Computed values

Compound & Symmetry & Method & Remark & top zone-centre optical mode [cm⁻¹] & measured \\
\hline
Mg2 O12 Re2 W1 & C2/c & r2SCAN meta-GGA & without LO-TO splitting & 1041 & - \\
trigonal indium sulfide & - & r2SCAN+rVV10 & without LO-TO splitting & 299 & In2S3 (tetragonal defect spinel, I41/amd): highest zone-centre phonon = 367 cm⁻¹ (Raman scattering) \\
KTaB2O6 & Pmn21 & r2SCAN meta-GGA & without LO-TO splitting & 1519 & - \\
Cl2 Pd2 Te1 & Ibam & r2SCAN+rVV10 & without LO-TO splitting & 316 & - \\
cubic barium zirconate & Pm-3m & DFT (PBEsol) & without LO-TO splitting & 502 & highest zone-centre phonon = 516 cm⁻¹ (cubic perovskite, single crystal, infrared reflectivity with Kramers-Kronig analysis) \\
Cd1 Li1 Sb1 & F-43m & r2SCAN meta-GGA & without LO-TO splitting & 237 & - \\
Te2SeO7 & Pmn21 & r2SCAN+D4 & without LO-TO splitting & 909 & - \\
CuSCN & P63mc & r2SCAN+rVV10 & without LO-TO splitting & 2204 & CuSCN (3-layer polytype, R3m): highest zone-centre phonon = 2173 cm⁻¹ (powder, Raman) \\
Hf2 O6 Si1 & Imm2 & r2SCAN meta-GGA & without LO-TO splitting & 902 & - \\
Na4LiIO6 & C2/m & r2SCAN meta-GGA & without LO-TO splitting & 677 & - \\
Cd1 Cs1 Nb1 Te4 & I-4 & r2SCAN meta-GGA & without LO-TO splitting & 258 & - \\
Br5 Cs1 Sn2 & Ima2 & r2SCAN+rVV10 & without LO-TO splitting & 180 & - \\
TiIrP & F-43m & r2SCAN+rVV10 & without LO-TO splitting & 297 & - \\
K2SnSi2O7 & R-3 & r2SCAN+rVV10 & without LO-TO splitting & 1067 & - \\
barium zinc fluoride (BaZnF4) & Cmc2_1 & r2SCAN meta-GGA & without LO-TO splitting & 485 & - \\
F11 H1 Hf3 & P1 & r2SCAN meta-GGA & without LO-TO splitting & 1440 & - \\
Ag1 Br4 K1 Na2 & I-4m2 & r2SCAN+rVV10 & without LO-TO splitting & 206 & - \\
Hg1 Rb6 S4 & P6_3mc & r2SCAN+rVV10 & without LO-TO splitting & 250 & - \\
Ag1 O3 Pa1 & R-3c & r2SCAN meta-GGA & without LO-TO splitting & 769 & - \\
B2 cesium chloride & - & r2SCAN+rVV10 & without LO-TO splitting & 107 & CsCl (Pm-3m): highest zone-centre phonon = 101 cm⁻¹ (film, far-infrared transmission) \\
PdSeO3 & C2/m & r2SCAN+rVV10 & without LO-TO splitting & 810 & - \\
O1 Sb2 Sr4 & I4mm & r2SCAN meta-GGA & without LO-TO splitting & 296 & - \\
B2 O5 Si1 & R32 & r2SCAN+rVV10 & without LO-TO splitting & 1558 & - \\
Li1 N1 Sn1 & P6_3mc & r2SCAN+rVV10 & without LO-TO splitting & 556 & - \\